First-principles data

1. Li6MnN4 (lithium manganese nitride) [P-43m, cubic]: r2SCAN average volume per atom 10.1 Å^3/atom
2. TlAu3Se2 [P-3m1]: r2SCAN+rVV10 average volume per atom 26.2 Å^3/atom
3. MgSiO3 (magnesium metasilicate) [R3c, rhombohedral]: r2SCAN average volume per atom 8.4 Å^3/atom; vs experiment: MgSiO3 (Pbca): volume = 10.41 Å³/atom (diffraction)
4. Fe2VO5 (iron vanadium oxide) [Cmc21, orthorhombic]: r2SCAN+U average volume per atom 11.2 Å^3/atom